First-principles data

Ba1 Cd1 Te2 in I4/mcm, No. 140, temperature: 300, doping: 20
functional: DFT (r2SCAN)
conductivity mass with 10²⁰ electrons per cm³ at 300 K: 0.39 mₑ
complexity factor with 10²⁰ electrons per cm³ at 300 K: 7.8
peak power factor with electrons at 300 K for 10 fs along the best axis: 49.9 μW/(cm K²)
conductivity mass with 10²⁰ holes per cm³ at 300 K: 0.98 mₑ
complexity factor with 10²⁰ holes per cm³ at 300 K: 2.2
peak power factor with holes at 300 K for 10 fs along the best axis: 10.1 μW/(cm K²)

Cd2 Pb3 in I4/mmm, No. 139
functional: DFT (r2SCAN)
highest zone-centre line's slope with pressure: 5.25 cm⁻¹ per GPa
highest zone-centre line's Grüneisen parameter: 2.53
highest Raman-active line's slope with pressure: 5.25 cm⁻¹ per GPa
least Grüneisen parameter of a zone-centre line above 50 cm⁻¹: 2.53
bulk modulus under hydrostatic pressure: 47 GPa
highest vibration at Γ, without the longitudinal shift: 98 cm⁻¹

Ga3 Y5 in P6_3/mcm, No. 193
functional: DFT (r2SCAN)
volume: 26.5 Å³/atom
lab value: Ga3 Y5 (P4/ncc): volume = 25.85 Å³/atom (diffraction)

LiGeBr3 in R3c
functional: DFT (r2SCAN)
formation energy: -1.03 eV/atom

antimony sesquioxide in Iba2, No. 45
functional: hybrid DFT (HSE06)
computed least direct gap: 3.32 eV
lab value: Sb2O3 (orthorhombic, Pccn): optical gap = 3.3 eV

β-NaFeO2-type magnesium silicon nitride
functional: G0W0 with the Bethe-Salpeter equation (from r2SCAN)
remark: estimated for the indirect exciton, with the direct one at 6.43 eV
computed optical gap by G0W0 and the Bethe-Salpeter equation: 5.98 eV
lab value: band gap = 5.6 eV (wurtzite-type superstructure, orthorhombic, powder, X-ray absorption and emission spectroscopy)

F6 Pb2 Rb1 Tl1 in Amm2, No. 38
functional: DFT (r2SCAN)
volume: 20.7 Å³/atom

B2 Ir1 Mo2 in P4/mbm, No. 127
functional: DFT (PBEsol)
computed band gap: 0.00 eV

LaCdSn2 in P4/mmm, element: Cd
functional: r2SCAN, harmonic
lowest optical phonon at Γ (negative if imaginary) by r2SCAN: 57 cm⁻¹
highest phonon at Γ without the LO shift by r2SCAN: 153 cm⁻¹
lowest phonon among the waves that double the cell (negative if imaginary) by r2SCAN: -21 cm⁻¹
most imaginary phonon (negative, or 0 if there is none) by r2SCAN: -21 cm⁻¹
top of the phonon spectrum by r2SCAN: 158 cm⁻¹

alpha-titanium nitride bromide
functional: DFT (r2SCAN)
remark: without LO-TO splitting
highest zone-center phonon: 652 cm-1

RbKPdP2 in Cmcm, element: Rb
functional: r2SCAN, harmonic
root-mean-square displacement of Rb along one axis at 298 K by r2SCAN: 0.176 Å

As1 O5 Sb1 in P2_12_12_1, No. 19
functional: an independent-particle absorption spectrum (r2SCAN+rVV10, shifted to HSE06's gap)
electronic permittivity by independent particles: 3.08
long-wave birefringence by independent particles: 0.022
long-wave refractive index by independent particles: 1.76
Abbe number: 41.2
spread of the onset of absorption between polarisations: 0.16 eV
computed height of the onset of absorption above the band gap: 0.58 eV

B1 Ir1 Pt1 in P-3m1, No. 164
functional: time-dependent LDA
main peak of electron energy loss by TDDFT: 31.4 eV

Br6 Na1 O2 Os2 in Immm, No. 71
functional: optB86b-vdW
computed band gap: 0.00 eV

Sc3Be4Si2B2 in I4/mmm
functional: DFT (PBEsol)
volume: 11.9 Å³/atom

Rb2Po2O5 in Pba2
functional: HSE06 with spin-orbit coupling
Rashba coefficient of the conduction edge in HSE06: 2.50 eV Å
share of the conduction edge's spins on one axis in HSE06: 86 %
overall share of the conduction edge's spins on one axis in HSE06: 63 %
valley splitting of the valence edge in HSE06: 0.000 meV
excess of the least direct gap over the band gap with spin-orbit coupling in HSE06: 0.01 eV

Ge1 Hg1 Li2 Te4 in Pm, No. 6
functional: DFT (r2SCAN)
volume: 32.2 Å³/atom

SmH3 in I4/mmm, temperature: 600, doping: 20
functional: DFT (r2SCAN)
remark: 4f levels left out
two-signed Seebeck coefficient at 600 K: -66 μV/K
ratio of the best axis's power factor to that of a mix of grains, with electrons: 1.54

YbPtGe in Pnma
functional: DFT (r2SCAN)
density: 12.77 g/cm³
energy above competing phases: 6 meV/atom
cohesive energy: 4.96 eV/atom
states at Fermi level: 0.96 per eV per atom

F1 Lu1 Se1 in Cmcm, No. 63
functional: r2SCAN+D4
computed least direct gap: 3.44 eV

cubic rubidium trichloromanganate
functional: r2SCAN+U+rVV10
holes' least distance to the next band, among the states near their edge: 0.00 eV
hole mass in the lightest direction: 2.49 mₑ
hole mass in the heaviest direction: 2.49 mₑ
holes' distance to the next band at their edge: 0.00 eV

Mo3 Pb4 Y2 in Immm, No. 71
functional: DFT (r2SCAN)
density: 9.80 g/cm³
energy above competing phases: 216 meV/atom
cohesive energy: 4.17 eV/atom
states at Fermi level: 0.60 per eV per atom

LuIr2Si2 in P4/nmm
functional: DFT (r2SCAN)
logarithmic mean energy of the phonons that couple in r2SCAN: 10.9 meV
London penetration depth without defects in r2SCAN: 62 nm
coherence length without defects in r2SCAN: 153 nm
spread of the superconducting gap over the Fermi surface in r2SCAN: 40 %
product of λ and the phonons' mean square energy in r2SCAN: 244 meV²

MnSnO3 in R3c
functional: r2SCAN+U
computed least direct gap: 1.30 eV